DFT results

Calculations on a Se atom occupying a C lattice site in CHfN₂Ti₂ (I4/mmm) (on 1 of 5 sublattice sites) with vdW-DF-cx (remark: doubtful: it includes the strain energy of another functional's geometry) yield a substitution energy of 3.67 eV.

With r2SCAN meta-GGA, we obtain for Na2Li (Cmcm) a density of states within about 0.4 eV of the Fermi level of 0.454 states/eV per atom and an energy of mixing from Na and Li in the P63/mmc structure of 37.75 meV/atom.

Calculations on MoSe₈TaW₂ (P3m1) with DFT-LDA yield a density of states within about 0.4 eV of the Fermi level of 0.202 states/eV per atom.

Calculations on a freestanding sheet of SSeW (R3m) (3 monolayers) with HSE06@PBE (remark: doubtful) yield an electron affinity of 2.96 eV.

Calculations on Br substituting for Se in Hg2SSe (P3m1) (1 in 9) with DFT (PBE) (remark: doubtful: it includes the strain energy of another functional's geometry) yield a substitution energy of -0.36 eV.

Calculations on a (010)-oriented surface of Mo₅Nb (Cmmm) (6.7 Å thin film) with DFT (PBE) yield a density of states within about 0.2 eV of the Fermi level of 0.961 states/eV per atom.

With HSE06 hybrid DFT, we obtain for the (11-20) surface of In3Ga2As3Sb2 (R3m) (8.6 Å film) a computed band gap of 1.42 eV.

With DFT (PBEsol), we obtain for the (10-10) surface of NiMn (R-3m) (7.7 Å film) (remark: doubtful) a surface energy of 3.18 J/m².

Calculations on a (0001)-oriented surface of layered hexagonal AlN (P6₃/mmc) (12.6 Å thin film) with DFT-LDA yield an ionization energy of 5.60 eV. In the lab, AlN (P63mc) shows an ionisation energy of 9.5 eV (air-exposed epitaxial film, unchanged after sputter and anneal, synchrotron ARUPS).

Calculations on a (010)-oriented surface of monoclinic TaTe₂ (C2/m) (3.6 Å thin film) with DFT (PBEsol) (remark: doubtful) yield a density of states within about 0.4 eV of the Fermi level of 0.696 states/eV per atom.

Calculations on a freestanding sheet of OSn (Pmn2₁) (4 monolayers) with DFT-LDA yield an electron affinity of 3.66 eV. When OSn (P4/nmm) is measured, the electron affinity is 3.8 eV (printed film about 4 nm thick, UPS).

Calculations on Al₇BN₈ (P3m1) with r²SCAN+rVV10 (remark: doubtful: it includes the strain energy of another functional's geometry) yield a formation energy of -1.58 eV per atom.

With r2SCAN meta-GGA, we obtain for a (112̄0)-oriented surface of CuS₂Zn (P3m1) (3.8 Å thin film) a computed band gap of 0.00 eV.

With DFT (PBEsol), we obtain for a Mn atom occupying a Cu lattice site in L21 Cu₂InSc (on 1 of 16 sublattice sites) a lattice constant a of 6.326 Å, a mean distance from the doped site to its 8 nearest neighbours of 2.765 Å and a change in volume per atom of 0.462 %.

With DFT (PBE), we obtain for a (110)-cut slab of CdO₂Zn (roughly 9 Å in thickness, a {100} face of the cubic parent, outermost cadmium substituted with calcium) a computed smallest direct gap of 1.143 eV.

With DFT (PBE), we obtain for a neutral vacancy on the Si sublattice (site 2 of 4) in GeN₄Si₂ (Pm) (supercell of 28 atoms) (remark: doubtful) a largest spin moment on one atom of 0.678 μB.

Calculations on a freestanding sheet of 3R-NbS₂ (1-layer) with optB88-vdW yield a work function of 6.30 eV.

Calculations on an Al atom occupying a Ti lattice site in O₃TiZn (Pna2₁) (on 1 of 8 sublattice sites) with r²SCAN+D3(BJ) yield a net spin moment of the cell of 1 μB and a largest spin moment on one atom of 0.182 μB.

With MACE-MPA-0 (machine-learned potential), we obtain for a neutral vacancy on the Al sublattice (site 2 of 3) in Al₃GaN₄ (Pmn2₁) (vs. pure elements, 32 atoms/cell) a formation energy of 8.04 eV.

With DFT (PBE), we obtain for the (001) surface of RhO2 (P42/mnm) (9.3 Å film) a density of states within about 0.2 eV of the Fermi level of 0.745 states/eV per atom.

With PBE+D3(BJ), we obtain for NbS₄Sn (P3̄m1) a formation energy of -0.78 eV per atom.

Calculations on Cd₆S₃Se₂Te (P31m) with Stillinger-Weber (force field) yield a volume of 27.2 Å³ per atom.

Calculations on cubic SrSnO3 (Pm-3m) with r2SCAN meta-GGA yield a computed band gap of 2.10 eV. As measured, SrSnO3 (Pnma) has an optical gap of 3.88 eV (298 K, direct allowed transition, undoped, UV-visible absorption).

With PBE+D3(BJ), we obtain for a (111)-oriented surface of L12 Ag₃In (9.8 Å thin film) a work function of 4.31 eV.

Calculations on rhombohedral Bi₂Se₃ with PBEsol+D3 yield a volume of 27.1 Å³ per atom. As measured, it has a volume of 28.38 Å³/atom (diffraction).

With HSE06@PBE, we obtain for GeSSeSn (P2₁/m) a computed band gap of 1.15 eV.

Calculations on Ge₂IrNiPd₂ (P4̄m2) with DFT (PBE) yield a computed band gap of 0.00 eV.

Calculations on a neutral vacancy on the Hf sublattice in HfS₂Te₂W (P6̄m2) (vs. pure elements, 24 atoms/cell) with DFT (PBE) (remark: doubtful: it includes the strain energy of another functional's geometry) yield a formation energy of 5.83 eV.

Calculations on a Sn atom occupying an Al lattice site (site 1 of 2) in Al₂As₃In (P3m1) (-1% biaxial strain in the (0001) plane (cubic {111}), 1 in 8 substituted) with DFT (PBEsol) (remark: doubtful) yield a net spin moment of the cell of 0.196 μB and a largest spin moment on one atom of 0.023 μB.

Calculations on C₃Ge₂Si₃ (Cmm2) with PBE0 (remark: doubtful: it includes the strain energy of another functional's geometry) yield an energy of mixing from Si5C3 and Ge5C3 in the P-43m structure of 28.01 meV/atom.

With DFT-LDA, we obtain for a (010)-oriented surface of CoMnP (Pnma) (3.4 Å thin film) a density of states within about 0.2 eV of the Fermi level of 0.862 states/eV per atom, a spin polarisation near the Fermi level of -17.40 % and a largest spin moment on one atom of 3.027 μB.

With r2SCAN meta-GGA, we obtain for the (11-20) surface of KYS2 (R-3m) (6.1 Å film) (remark: doubtful: it includes the strain energy of another functional's geometry) a surface energy of 0.85 J/m².